Computed values

When CuSbAs2 (I-42d) (+1.5% biaxial strain in the (001) plane) is calculated with DFT (PBEsol), the mean atomic volume is 24.2 A^3/atom.
We ran DFT (PBEsol) on Ba6Pd5O15 (R32, No. 155) and found that its mean atomic volume is 14.9 A^3/atom.
When Y2Mn2Ga2B (C2/m, No. 12) (+1% biaxial strain in the (100) plane) is calculated with PET-OMAD-S (machine-learned potential), the mean atomic volume is 16.5 A^3/atom.
We ran hybrid DFT (HSE06) on Cr5B3 (I4/mcm) (at 6 GPa) and found that its mean atomic volume is 8.7 A^3/atom. Experimentally, Cr5B3 (I4/mcm) at ambient pressure has a volume of 9.18 Å³/atom (diffraction).
When PdNiPtSi2 (Pmc21, No. 26) (+1.2% biaxial strain in the (100) plane) is calculated with SevenNet-0 (machine-learned potential) (remark: doubtful: it relaxed to a cell whose proportions differ from the given one's by over 8%), the mean atomic volume is 13.7 A^3/atom.
When Cd5Zn2S6Se (R3m, No. 160) is calculated with DFT (r2SCAN), the mean atomic volume is 24.2 A^3/atom.
We ran hybrid DFT (HSE06) on Na2LaYS4 (P2/m, No. 10) and found that its mean atomic volume is 24.1 A^3/atom.
We ran MEAM (force field) on CoFe4Ni3 (C2, No. 5) and found that its mean atomic volume is 11.5 A^3/atom.
We ran DFT (r2SCAN) on Mo2IrO6 (P-3m1, No. 164) (at 5 GPa) (remark: not the ground state) and found that its mean atomic volume is 9.8 A^3/atom.
We ran PET-OMAD-S (machine-learned potential) on NbW2Pt2Al4 (C222) (at 8 GPa) and found that its mean atomic volume is 14.7 A^3/atom.
When CuAu5 (C2/m, No. 12) is calculated with DFT (r2SCAN), the mean atomic volume is 16.7 A^3/atom.
When W2NbS6 (P-6m2, No. 187) is calculated with rVV10, the mean atomic volume is 19.6 A^3/atom.
We ran r²SCAN+D3(BJ) on NOClF4 (I4cm, No. 108) (at 2 GPa) and found that its mean atomic volume is 12.8 A^3/atom.
When tungsten monocarbide (WC) (P4/nmm, No. 129) is calculated with PET-OMAD-S (machine-learned potential), the mean atomic volume is 10.3 A^3/atom. Measurements on WC (P-6m2) find a volume of 10.32 Å³/atom (diffraction).
We ran DFT (r2SCAN) on Ir3Au5 (P4/mmm, No. 123) and found that its mean atomic volume is 16.2 A^3/atom.
When Ti3Mo (Immm, No. 71) is calculated with DFT (PBEsol), the mean atomic volume is 16.1 A^3/atom.
When silicon(IV) selenide (SiSe2) (I-42d, No. 122) (at 6 GPa) is calculated with DFT (r2SCAN), the mean atomic volume is 22.2 A^3/atom. In the lab, SiSe2 (Ibam) at ambient pressure shows a volume of 28.25 Å³/atom (diffraction).
When VNiSi (Pnma) (-2.4% uniaxial strain along [001]) is calculated with DFT (r2SCAN), the mean atomic volume is 11.9 A^3/atom.
When Ti5Mo3 (P4/mmm) is calculated with DFT (LDA), the mean atomic volume is 15.3 A^3/atom.
When Si6H16O4P2 (P-1) is calculated with rVV10, the mean atomic volume is 13.0 A^3/atom.
We ran PET-OMat-S (machine-learned potential) on Ti3MoSi4C8 (R3m, No. 160) (at 6 GPa) and found that its mean atomic volume is 11.5 A^3/atom.
We ran DFT (PBEsol) on Fe2AsBr (R3m) (remark: not the ground state) and found that its mean atomic volume is 16.5 A^3/atom.
We ran DFT (r2SCAN) on Al2PAs (P-4m2, No. 115) and found that its mean atomic volume is 21.6 A^3/atom.
When NiFe6Ge6 (Immm, No. 71) is calculated with MACE-MPA-0 (machine-learned potential), the mean atomic volume is 13.4 A^3/atom.